Computed values

Calculations on ordered Ba$_{0.5}$Sr$_{0.5}$TiO$_3$ (Amm2) (uniaxial strain ∥ [001]: +1.5%) with PBEsol yield a theoretical band gap of 1.83 eV. As measured, Ba0.5Sr0.5TiO3 (alloy, Pm-3m) has an optical gap of 3.2 eV (film, spin-coated at 8000 rpm on Si, annealed at 850 C, Tauc plot from reflectance).
Calculations on CaCu$_3$Zn$_2$ (Cmmm) (-1% (010) biaxial strain) with PBE yield a lattice constant a of 5.204 Å, a lattice constant b of 9.011 Å, a lattice constant c of 4.090 Å, a density of 6.261 g/cm³, a mean distance to the nearest neighbour of 2.607 Å and a shortest distance from Cu to its first shell of neighbours of 2.521 Å.
With LDA, we obtain for a 2D sheet of BiGeSbTe4 (uniaxial strain εxx = -1.5%, x ∥ shortest lattice vector) (remark: doubtful) an ionization energy of 4.49 eV.
Calculations on FeAl (Pm-3m) with r2SCAN yield a density of states within about 0.2 eV of the Fermi level of 1.417 states/eV per atom, a mean Fermi velocity of 2.865 10⁵ m/s, a spin polarisation near the Fermi level of -70.09 % and a largest spin moment on one atom of 1.981 μB. Experiment gives FeAl (Pm-3m) an ordered moment of 0 μB (for Fe).
With PBE+D3(BJ), we obtain for phenacite-type germanium nitride (-1.5% (0001) biaxial strain) a theoretical smallest direct gap of 2.445 eV.
With LDA (VWN), we obtain for WSTe (P3m1) (on the lattice of HfSTe) (remark: doubtful) a density of states within about 0.2 eV of the Fermi level of 0.531 states/eV per atom.
Calculations on rhombohedral barium titanate with PET-OMat-S+D3(BJ) (machine-learned potential) yield a lowest optical phonon at the zone centre (negative if imaginary) of 168.2 cm⁻¹.
Calculations on RuCo$_5$Cu (P-6m2) ([0001], [1-100] shear strain component = +1.2%) with SevenNet-l3i5 (machine-learned potential) yield an energy relative to the unstrained cell of 0.351 meV/atom and a shear stress of 0.807 GPa.
Calculations on KIn$_2$CP (P4mm) with MACE-MPA-0 (machine-learned potential) yield a volume of 27.0 Å³ per atom.
Calculations on ordered Mg$_{0.25}$Zn$_{0.75}$O (Amm2) (uniaxial strain ∥ [010]: -1.6%) with HSE06@PBE yield a theoretical smallest direct gap of 2.982 eV. Experimentally, Mg0.25Zn0.75O (alloy, P63mc) has a band gap of 3.83 eV (film, optical absorption).
Calculations on Ba$_3$HfTi$_2$O$_9$ (P4/mmm) (uniaxial strain ∥ [001]: -1%) with PBE yield an electron effective mass of 0.68 electron masses.
With vdW-DF-cx, we obtain for NaBiS2 (R-3m) (remark: without LO-TO splitting) a highest zone-center phonon of 253 cm⁻¹.
With PBE, we obtain for HfNbFe4 (F-43m) a formation energy of -0.24 eV per atom.
With revPBE, we obtain for vacancy-ordered double perovskite potassium hexabromoplatinate(IV) a volume of 36.2 Å³ per atom. In experiments on it, the volume is 30.80 Å³/atom (diffraction).
With PBE, we obtain for K$_5$NaSe$_3$ (P-62m) a theoretical band gap of 1.22 eV.
Calculations on CoPt$_2$Ni (Pmmm) (-1.5% (001) biaxial strain) with EAM (force field) yield an energy relative to the unstrained cell of 4.947 meV/atom and a mean in-plane stress, positive in tension of -4.144 GPa.
With PBE, we obtain for Cd3STe2 (I-4m2) (+2% biaxial strain in the (100) plane, other dimensions held) a theoretical smallest direct gap of 0.367 eV.
With LDA, we obtain for Pt$_2$AuCuAl$_{12}$ (P3m1) (under 20 GPa) a density of states within about 0.4 eV of the Fermi level of 0.318 states/eV per atom.
With GFN1-xTB (tight binding), we obtain for ordered InSb$_{0.25}$As$_{0.75}$ (P3m1) (-1.6% (0001) biaxial strain) an energy relative to the unstrained cell of 3.714 meV/atom and a mean in-plane stress, positive in tension of -1.270 GPa.
Calculations on ordered Sn$_{0.5}$Si$_{0.5}$O$_2$ (Cmmm) with MACE-MPA-0 (machine-learned potential) yield a lowest optical phonon at the zone centre (negative if imaginary) of 145.4 cm⁻¹.
Calculations on AgCu2Sb (P3m1) (+1.5% uniaxial strain along [11-20]) with PBE yield a volume of 17.6 Å³ per atom.
With HSE06, we obtain for ordered Ge$_{0.7}$Si$_{0.3}$ (R3m) (uniaxial strain ∥ [0001]: +4.5%) a theoretical band gap of 0.58 eV.
Calculations on TaCrCo (Amm2) with PBE yield a magnetic moment of 0.00 μB per atom.
With SevenNet-l3i5 (machine-learned potential), we obtain for Lu$_3$In$_2$As$_5$ (C2/m) a shear modulus (Hill average) of 29.18 GPa, a Young's modulus (Hill average) of 76.88 GPa, a Poisson's ratio (Hill average) of 0.317, a longitudinal speed of sound in a polycrystal of 3.702 km/s, a transverse speed of sound in a polycrystal of 1.915 km/s and an elastic Debye temperature of 222.6 K.